Computed values

| crystal | space group | system | method | volume [Å³ per atom] | measured |
|---|---|---|---|---|---|
| Ti<sub>2</sub>Cr<sub>3</sub>Pt<sub>3</sub> | Pmmm | - | DFT-r2SCAN | 14.8 | - |
| Fe<sub>7</sub>Ge | R-3m | - | DFT-r2SCAN | 11.9 | - |
| Lu<sub>2</sub>Fe<sub>3</sub>O<sub>7</sub> | P6<sub>3</sub>/mmc | - | DFT-r2SCAN | 12.1 | - |
| CaV<sub>3</sub>O<sub>5</sub> | P2<sub>1</sub>/m | - | r2SCAN+U | 10.6 | - |
| SrLaIn | Pnma | without spin polarization | DFT-r2SCAN | 35.0 | - |
| Ti<sub>8</sub>Sb | I4/mmm | - | DFT-r2SCAN | 17.6 | - |
| TiV<sub>3</sub>O<sub>9</sub> | P2<sub>1</sub> | - | r2SCAN+U | 12.2 | - |
| AlTiNbO<sub>6</sub> | Pc | - | DFT-r2SCAN | 10.4 | - |
| Mg(OH)F | Pnma | - | DFT-r2SCAN | 9.0 | volume 9.10 Å³/atom (diffraction) |
| Y<sub>2</sub>O<sub>2</sub>Te | P-3m1 | - | DFT-r2SCAN | 19.0 | - |
| chervetite (Pb<sub>2</sub>V<sub>2</sub>O<sub>7</sub>) | - | - | r2SCAN+U+rVV10 | 14.6 | volume 14.86 Å³/atom (diffraction) |
| MnCo<sub>3</sub>Ga<sub>4</sub> | P4/mmm | - | DFT-r2SCAN | 12.2 | - |
| BaZnOSe | Cmcm | - | r2SCAN+rVV10 | 20.5 | - |
| Ga2GeTe | I-42d | - | r2SCAN+rVV10 | 26.1 | - |
| K<sub>2</sub>NaInAs<sub>2</sub> | Ibam | - | r2SCAN+rVV10 | 28.7 | volume 29.26 Å³/atom (diffraction) |
| CdGaAlSe<sub>4</sub> | I-4 | - | r2SCAN+rVV10 | 25.5 | - |